{"formula": "HfNiGe", "sg": "F4̄3m", "xc": "PBEsol", "bulk modulus [GPa]": 160}
{"formula": "LiTlSe₂", "sg": "I4̄2d", "xc": "PET-OMAD-S (machine-learned potential)", "bulk modulus [GPa]": 30}
{"formula": "In₂GaAlSb₄", "sg": "P4̄2m", "xc": "LDA", "bulk modulus [GPa]": 51}
{"formula": "TiCuAl2", "sg": "P-6m2", "xc": "PET-MAD-S 1.6 (machine-learned potential)", "bulk modulus [GPa]": 100}
{"formula": "Ca₂PbN₂", "sg": "I4/mmm", "xc": "PBEsol", "bulk modulus [GPa]": 83}
{"formula": "IrRh₃", "sg": "Pm3̄m", "xc": "PET-OMAD-S (machine-learned potential)", "bulk modulus [GPa]": 297}
{"formula": "alpha-zirconium monosilicide", "xc": "PET-OMAD-S (machine-learned potential)", "bulk modulus [GPa]": 133}
{"formula": "MoGeSi", "sg": "P4/nmm", "xc": "PBEsol", "bulk modulus [GPa]": 196}
{"formula": "Ba₂NBr", "sg": "C2/m", "xc": "PET-OMAD-S (machine-learned potential)", "bulk modulus [GPa]": 38}
{"formula": "rutile tin dioxide", "sg": "P4₂/mnm", "case": "under biaxial strain of -3% in the (001) plane", "xc": "PBEsol", "bulk modulus [GPa]": 231, "observed": "unstrained SnO2 (P42/mnm): bulk modulus 212.3 GPa (adiabatic)"}
{"formula": "CaCd₂P₂", "sg": "C2/m", "xc": "PET-OMAD-S (machine-learned potential)", "bulk modulus [GPa]": 61}
{"formula": "rock-salt strontium telluride", "sg": "Fm3̄m", "case": "under biaxial strain of +1.2% in the (110) plane", "xc": "PBEsol", "bulk modulus [GPa]": 33, "observed": "SrTe (Fm-3m): bulk modulus 40 GPa (powder, high-pressure X-ray diffraction)"}
{"formula": "NiCu₂Al₃", "sg": "P4/mmm", "xc": "PBEsol", "bulk modulus [GPa]": 144}
{"formula": "ScInN2", "sg": "R3m", "xc": "PET-OMAD-S (machine-learned potential)", "bulk modulus [GPa]": 137}
{"formula": "AlBPSb", "sg": "P3m1", "xc": "MACE-MPA-0 (machine-learned potential)", "bulk modulus [GPa]": 86}
{"formula": "zinc-blende BP", "sg": "F-43m", "xc": "PET-OMAD-S (machine-learned potential)", "bulk modulus [GPa]": 159, "observed": "bulk modulus 173 GPa"}